First-principles data

At the r2SCAN level, Ti$_2$Cu$_5$Pd in I4/mmm shows a volume per atom of 13.4 Å^3/atom.

At the HSE06 level, BaZnBiH in P3m1 shows a volume per atom of 24.8 Å^3/atom.

According to r2SCAN, CaO in P42/mnm has a volume per atom of 18.3 Å^3/atom. Measurements on CaO (Fm-3m) find a volume of 13.91 Å³/atom (diffraction).

At the SevenNet-0 (machine-learned potential) level, Sr$_3$CaRuN$_4$ in P1 (remark: doubtful: it relaxed to a cell whose proportions differ from the given one's by over 8%) shows a volume per atom of 17.9 Å^3/atom.